{"compound": "ordered Ge0.25Si0.75O2", "space_group": "No. 71", "system": "pressurized to 8 GPa", "method": "PBE0@PBE", "calculated direct band gap [eV]": 7.033}
{"compound": "La2S2Se", "space_group": "No. 164", "method": "HSE06+D3(BJ)", "calculated direct band gap [eV]": 2.969}
{"compound": "Ba2ScTaO6", "space_group": "Pmm2", "method": "PBEsol", "remark": "doubtful", "calculated direct band gap [eV]": 1.240, "experiment": "Ba2ScTaO6 (Fm-3m): band gap 4.66 eV (powder, diffuse reflectance)"}
{"compound": "rhombohedral TiBaO3", "method": "HSEsol", "calculated direct band gap [eV]": 4.047, "experiment": "TiBaO3 (tetragonal, P4mm): smallest direct gap 3.05 eV (single crystal, 298 K, from k^2 extrapolation, optical absorption edge)"}